According to derived from AMSET without the carriers' screening of phonons (r2SCAN's bands fitted to HSE06's, with spin-orbit coupling), and from the phonons' Boltzmann equation (r2SCAN+rVV10), orthorhombic Cd2ZnTe2Se in No. 36 has a dimensionless figure of merit at 600 K, optimised over electron concentration, with the phonon thermal conductivity scaled from 300 K of 0.164.
Experimentally, Fe2TiO5 (Cmcm) has a formation enthalpy of -1753.5 kJ/mol (pseudobrookite, 298 K). According to r2SCAN+U, pseudobrookite Fe2TiO5 has a formation energy from the elements of -2.3 eV atom⁻¹.
According to r2SCAN, tetragonal MgMnSi in No. 129 has a net magnetic moment μ of 0.0 μB/atom.
At the r2SCAN level, tetragonal AgZn2AlS4 in No. 121 shows a lattice contribution to the thermal conductivity at 300 K, maximized over direction (Boltzmann equation, r2SCAN functional) of 4.69 W/(m·K) and a lattice thermal conductivity enhancement on isotopic purification at 300 K (r2SCAN) of 1.8 %.
Experimentally, Bi4O7 (P-1) has a band gap of 1.89 eV (optical gap quoted from earlier work). According to HSEsol, triclinic Bi4O7 in No. 2 has a calculated smallest valence-to-conduction band separation at the same k-point of 2.50 eV, a D_calc of 9.45 g cm⁻³ and an energy above the lowest-energy combination of other phases of -13 meV per atom.
According to r2SCAN, Y2Au2In in P4/mbm has a modulus of elasticity in shear of 35 GPa and an elastic modulus (E) of 92 GPa.
According to PET-MAD, on structures that it relaxed and DFT didn't, the (101) surface of BaZn2Sb2 in Pnma (remark: on (101), with the saddle 0.35 eV below the gas) has a dissociative adsorption barrier of gas-phase H2O (MLIP, on MLIP-relaxed structures) of 0.00 eV.
At the r2SCAN level, MnVO3-II shows a modulus of elasticity in shear of 99 GPa and an elastic modulus (E) of 257 GPa.